Calculated properties

Compound; Symmetry; Case; Functional; Remark; V/N [Å^3/atom]; observed
TiNbZr4Zn6; I4/mmm; -; r2SCAN; -; 17; -
Mg3PtAl3Si2; P-62m; -; rVV10; -; 18; -
Al2NP; R3m; 10 GPa; r2SCAN; -; 14; -
Hf2CAs; P63/mmc; -; LAK; -; 16; -
ordered Ta0.5Nb0.5W3; P4/mmm; -; r2SCAN; -; 16; -
IrPt2Fe; Pmmm; -; r2SCAN; "not the ground state; doubtful"; 14; -
alpha-Sn; Fd-3m; +1% biaxial strain in the (110) plane; LDA; -; 35; unstrained Sn (Fd-3m): volume 34.19 Å³/atom (diffraction)
Ti2ZrAl6; P6/mmm; -; PBEsol; -; 16; -